Simulation summary

SiH₃I in P2₁/c | r2SCAN+rVV10 shifted to the HSE06 gap | refractive index n at 32° from [100] (λ = 589 nm) 1.77 | refractive index n along [010] at λ = 589 nm 1.93 | n at 589 nm along the indicatrix axis 45° from the crystallographic c axis 1.96
MgV₂(PO₄)₂(OH)₂ in P-1 | r2SCAN+U shifted to the HSE06 gap | n at 589 nm along the indicatrix axis 48° from the crystallographic c axis 1.70 | refractive index n at 23° from [100] (λ = 589 nm) 1.76 | index of refraction at 589 nm along a principal axis tilted 15° from b 1.80
C11H11NO3S2 in P-1 | r2SCAN+rVV10 shifted to the HSE06 gap | n at 589 nm along the indicatrix axis 40° from the crystallographic c axis 1.66 | refractive index n at 35° from [100] (λ = 589 nm) 2.05 | index of refraction at 589 nm along a principal axis tilted 55° from b 2.53
methyl cyanide in P2₁/c | r2SCAN+rVV10 shifted to the HSE06 gap | refractive index n at 36° from [100] (λ = 589 nm) 1.48 | refractive index n along [010] at λ = 589 nm 1.62 | n at 589 nm along the indicatrix axis 44° from the crystallographic c axis 1.70 [experiment: C2H3N (P21/c): refractive index = 1.459 (film, at 670 nm, 140 K, two-laser interferometry)]
C₁₀H₈CdCl₂N₂ in C2/c | r2SCAN+rVV10 shifted to the HSE06 gap | n at 589 nm along the indicatrix axis 22° from the crystallographic c axis 1.64 | refractive index n along [010] at λ = 589 nm 1.95 | refractive index n at 41° from [100] (λ = 589 nm) 2.16
melilite-type Eu₂Be₂SiO₇ | r2SCAN shifted to the HSE06 gap | real part of the refractive index at 589 nm with the electric field perpendicular to c 1.94 | index of refraction for c-polarized light (589 nm) 1.82
KNi2O4 in P-1 | r2SCAN+U shifted to the HSE06 gap | refractive index approximately perpendicular to (001) at a wavelength of 589 nm 2.16 | index of refraction at 589 nm along a principal axis tilted 16° from b 2.67 | refractive index n at 19° from [100] (λ = 589 nm) 2.88
KSbClF3 in Pbca | r2SCAN shifted to the HSE06 gap | refractive index along the a axis at 589 nm 1.74 | refractive index n along [010] at λ = 589 nm 1.74 | index of refraction for c-polarized light (589 nm) 1.69
CuMn₅Br₁₂ in C2/m | r2SCAN+U+rVV10 shifted to the HSE06 gap | refractive index at 589 nm for light polarized almost perpendicular to the bc plane 1.95 | refractive index n along [010] at λ = 589 nm 2.01 | n at 589 nm along the indicatrix axis 7° from the crystallographic c axis 2.28
Cu2FeGeTe4 in I-42m | r2SCAN+rVV10 shifted to the HSE06 gap | real part of the refractive index at 589 nm with the electric field perpendicular to c 3.47 | index of refraction for c-polarized light (589 nm) 3.64
KSr2MnBr8 in P2/m | r2SCAN+U+rVV10 shifted to the HSE06 gap | n at 589 nm along the indicatrix axis 29° from the crystallographic c axis 1.73 | refractive index n along [010] at λ = 589 nm 1.94 | refractive index n at 31° from [100] (λ = 589 nm) 2.06
Na3WO3F3 in R3 | r2SCAN shifted to the HSE06 gap | real part of the refractive index at 589 nm with the electric field perpendicular to c 1.71 | index of refraction for c-polarized light (589 nm) 1.56